{"formula": "BaSrPt2O6", "sg": "P3m1", "xc": "r2SCAN", "V/N [Å³ per atom]": 15.2}
{"formula": "Cs₂PbSn intermetallic", "sg": "C2", "xc": "r2SCAN", "V/N [Å³ per atom]": 53.1}
{"formula": "ferrous fluoride (FeF₂)", "sg": "P-3m1", "xc": "r2SCAN+U+rVV10", "V/N [Å³ per atom]": 11.9, "lab value": "FeF2 (P42/mnm): volume = 12.16 Å³/atom (diffraction)"}
{"formula": "ZrTi₂N₃I₃", "sg": "Pmm2", "xc": "PBE", "V/N [Å³ per atom]": 24.9}
{"formula": "vanadium tungsten oxide (V₄WO₁₃)", "sg": "Pmm2", "xc": "PBEsol", "V/N [Å³ per atom]": 12.7}
{"formula": "manganese vanadium oxide (MnVO₂)", "sg": "R-3m", "xc": "r2SCAN+U", "V/N [Å³ per atom]": 10.5}
{"formula": "Sn5Sb2Te8", "sg": "I4/mmm", "xc": "r2SCAN+rVV10", "V/N [Å³ per atom]": 32.0}
{"formula": "LiI", "sg": "C2/c", "xc": "PBE", "V/N [Å³ per atom]": 39.3, "lab value": "LiI (Fm-3m): volume = 27.00 Å³/atom (diffraction)"}
{"formula": "barium thorium iodide (BaThI₆)", "sg": "P-31c", "xc": "r2SCAN+rVV10", "V/N [Å³ per atom]": 48.6}
{"formula": "calcium platinum silicide (CaPtSi)", "sg": "P6₃/mmc", "xc": "PBE", "V/N [Å³ per atom]": 21.3}
{"formula": "praseodymium cobalt aluminum oxide (Pr₂CoAlO₆)", "sg": "R-3", "xc": "r2SCAN", "V/N [Å³ per atom]": 10.8}
{"formula": "KAuTe", "sg": "Pmma", "xc": "r2SCAN", "V/N [Å³ per atom]": 36.5, "lab value": "KAuTe (P63/mmc): volume = 30.36 Å³/atom (diffraction)"}
{"formula": "barium zinc bismuth phosphide (BaZn₂BiP)", "sg": "Pnma", "xc": "r2SCAN", "V/N [Å³ per atom]": 25.4}
{"formula": "TlCr2F7", "sg": "Imma", "xc": "r2SCAN+U", "V/N [Å³ per atom]": 14.6}
{"formula": "BaRhF6", "sg": "R-3m", "xc": "r2SCAN", "V/N [Å³ per atom]": 14.5}
{"formula": "lithium perchlorate (LiClO₄)", "sg": "Cmcm", "xc": "r2SCAN+rVV10", "V/N [Å³ per atom]": 11.0, "lab value": "LiClO4 (Pnma): volume = 11.91 Å³/atom (173 K, diffraction)"}
{"formula": "ScFe2Co", "sg": "R-3m", "xc": "PBE", "V/N [Å³ per atom]": 13.7}
{"formula": "sodium manganese trichloride (NaMnCl₃)", "sg": "I-4", "xc": "r2SCAN+U", "V/N [Å³ per atom]": 27.9, "lab value": "NaMnCl3 (R-3): volume = 23.36 Å³/atom (diffraction)"}
{"formula": "magnesium nickel oxide (MgNiO₃)", "sg": "C2/m", "xc": "r2SCAN+U", "V/N [Å³ per atom]": 9.6}
{"formula": "CsAu3Se2", "sg": "P-3m1", "xc": "HSEsol", "V/N [Å³ per atom]": 30.7, "lab value": "volume = 29.64 Å³/atom (diffraction)"}
{"formula": "Li2NiS2", "sg": "P-3m1", "xc": "r2SCAN+rVV10", "V/N [Å³ per atom]": 14.4}
{"formula": "Mn₂Os intermetallic", "sg": "Cmcm", "xc": "r2SCAN", "V/N [Å³ per atom]": 13.4}
{"formula": "BaAl₂GeSi", "sg": "P4/mmm", "case": "spin polarisation off", "xc": "r2SCAN", "V/N [Å³ per atom]": 23.4}
{"formula": "KOs2O6", "sg": "Fm-3m", "xc": "PBE", "V/N [Å³ per atom]": 12.6, "lab value": "KOs2O6 (Fd-3m): volume = 14.25 Å³/atom (diffraction)"}
{"formula": "HgIBr", "sg": "P42mc", "xc": "r2SCAN+D3", "V/N [Å³ per atom]": 36.8}
{"formula": "Ca2TiReO6", "sg": "C2/m", "xc": "r2SCAN", "V/N [Å³ per atom]": 11.5}
{"formula": "zirconium vanadium fluoride (ZrVF₆)", "sg": "P4/mmm", "xc": "r2SCAN+U", "V/N [Å³ per atom]": 17.1, "lab value": "ZrVF6 (Fm-3m): volume = 16.74 Å³/atom (diffraction)"}
{"formula": "Pb₇S₂I₃Br₇", "sg": "Pm", "xc": "PBE", "V/N [Å³ per atom]": 36.7}
{"formula": "rubidium lutetium fluoride (Rb₂LuF₅)", "sg": "Cmcm", "case": "spin polarisation off", "xc": "PBE", "V/N [Å³ per atom]": 19.4}
{"formula": "LaCuAu intermetallic", "sg": "P6₃/mmc", "xc": "r2SCAN", "V/N [Å³ per atom]": 22.6}
{"formula": "ScCuZn", "sg": "Amm2", "xc": "r2SCAN", "V/N [Å³ per atom]": 15.6}
{"formula": "neodymium ruthenium osmium boride (Nd₂RuOs₃B₄)", "sg": "C2", "xc": "PBE", "V/N [Å³ per atom]": 15.2}